crystal & space group & system & measured & method & V/N [A^3/atom] \\
\hline
Mo3SSe3Te2 & P3m1 & - & - & rVV10 & 22.5 \\
AlB2N3 & No. 44 & -1% biaxial strain in the (010) plane & - & LAK & 7.2 \\
Hg2MgSe2Te & No. 36 & - & - & DFT-r2SCAN & 30.3 \\
MgCuAl & Imma & at 5 GPa & - & DFT-HSE06 & 15.1 \\
ReSeTe & No. 6 & - & - & vdW-DF3-opt1 & 23.1 \\
AlGa4BN2As4 & No. 8 & - & - & r²SCAN+D3(BJ)-ATM & 17.1 \\
Al3PAs2 & No. 44 & -3% biaxial strain in the (001) plane & - & PET-OMat-S (machine-learned potential) & 21.9 \\
ε-FeSi-type nickel monosilicide & - & +2.4% uniaxial strain along [111] & unstrained NiSi (Pnma): volume 12.15 Å³/atom (diffraction) & HSEsol & 11.0 \\
Hf-Zr-Ga-Al compound Hf2ZrGa3Al6 & No. 69 & at 4 GPa & - & PET-OMat-S (machine-learned potential) & 16.8 \\
copper silicide Cu4Si & No. 65 & - & - & DFT-r2SCAN & 12.8 \\
AlVGe & P4/nmm & - & - & BLYP & 16.6 \\
Ta-Al compound TaAl2 & No. 123 & - & - & r²SCAN+SOC & 21.1 \\
ordered Mg0.5Cd0.25Zn0.25Te & No. 160 & - & - & SevenNet-l3i5 (machine-learned potential) & 33.8 \\
PdNiGe & P4/nmm & - & - & DFT-r2SCAN & 13.5 \\
V2W & C2/m & - & - & HSE12s & 14.0 \\
NiCu5 & C2/m & - & - & DFT-PBEsol & 11.1 \\
ZrTi5Ga2N2 & Amm2 & - & - & DFT-PBEsol & 13.9 \\
chalcopyrite ZnSiP2 & I-42d & -3% uniaxial strain along [110] & - & DFT-r2SCAN & 18.6 \\
ordered Ga0.75Al0.25P0.75Sb0.25 & No. 160 & - & - & PET-OMat-S (machine-learned potential) & 22.9 \\
ordered ZrS1.75Te0.25 & No. 160 & - & - & DFT-r2SCAN & 24.9 \\
In2Ga4AsP3BiSb & No. 5 & - & - & r²SCAN+rVV10 & 25.3 \\
calcium silver gold antimonide Ca2AgAu4Sb3 & No. 115 & - & - & DFT-PBEsol & 23.1 \\
yttrium scandium indium selenide YSc2In3Se6 & No. 12 & - & - & SevenNet-0 (machine-learned potential) & 27.1 \\
TaNbMo6 & P4/mmm & - & - & r²SCAN+SOC & 16.1 \\